MgGePAs (I212121, #24) was studied in PBEsol (remark: doubtful), where its mean electronic relative permittivity equals 10.87 and its long-wavelength refractive index (mean over directions) equals 3.296.
TiO2 (Pna21, #33) (-2% uniaxial strain along [010]) was studied in r2SCAN, where its mean electronic relative permittivity equals 2.986 and its long-wavelength refractive index (mean over directions) equals 1.728. In the lab, unstrained TiO2 (P42/mnm) shows an electronic permittivity of 6.34 (average over crystal directions). In the lab, unstrained TiO2 (phase not stated) shows a refractive index of 2.71 (average index).
Within PBEsol, Cs2NaInCl6 (Fm-3m, #225) is found to have a mean electronic relative permittivity of 2.977, a long-wavelength refractive index (mean over directions) of 1.725 and a birefringence (extraordinary less ordinary index) of 0.000.
RbLi2InBrCl5 (P1, #1) was studied in PBEsol, where its mean electronic relative permittivity equals 2.756 and its long-wavelength refractive index (mean over directions) equals 1.660.
Within GAM, GaAlTeS (P3m1) (remark: doubtful) is found to have a mean electronic relative permittivity of 7.099 and a long-wavelength refractive index (mean over directions) of 2.664.
Sr2ScO3Cl (P4/nmm, #129) (+3% uniaxial strain along [110], other dimensions held) was studied in PBEsol, where its mean electronic relative permittivity equals 3.877 and its long-wavelength refractive index (mean over directions) equals 1.969.
In2AlGaSe4 (P1, #1) was studied in r2SCAN, where its mean electronic relative permittivity equals 8.450 and its long-wavelength refractive index (mean over directions) equals 2.907.
Within PBEsol, GaScAl3N5 (P1, #1) is found to have a mean electronic relative permittivity of 5.498 and a long-wavelength refractive index (mean over directions) of 2.345.
K2Y2SeS3 (Cm, #8) was studied in r2SCAN, where its mean electronic relative permittivity equals 4.492 and its long-wavelength refractive index (mean over directions) equals 2.119.
Within AK13, cubic perovskite CsMgCl3 (Pm-3m) is found to have a mean electronic relative permittivity of 2.513, a long-wavelength refractive index (mean over directions) of 1.585 and a birefringence (extraordinary less ordinary index) of 0.000.
KGaSe2 (I-42d, #122) was studied in PBEsol, where its mean electronic relative permittivity equals 5.561, its long-wavelength refractive index (mean over directions) equals 2.358 and its birefringence (extraordinary less ordinary index) equals -0.079.
Ba4MgTe5 (R-3m, #166) was studied in r²SCAN+D3(BJ), where its mean electronic relative permittivity equals 5.834, its long-wavelength refractive index (mean over directions) equals 2.415 and its birefringence (extraordinary less ordinary index) equals 0.003.
Within N12, NaCd2GaSe4 (I-42m, #121) (remark: doubtful) is found to have a mean electronic relative permittivity of 6.358 and a long-wavelength refractive index (mean over directions) of 2.522.
Within r2SCAN, Tl3SCl (C2/m) is found to have a mean electronic relative permittivity of 8.178 and a long-wavelength refractive index (mean over directions) of 2.860.
Ba4HfGe3O12 (P4/mmm, #123) was studied in LDA, where its mean electronic relative permittivity equals 5.040 and its long-wavelength refractive index (mean over directions) equals 2.245.
Within r2SCAN, BaSnN2 (I-42d, #122) is found to have a mean electronic relative permittivity of 6.247 and a long-wavelength refractive index (mean over directions) of 2.499.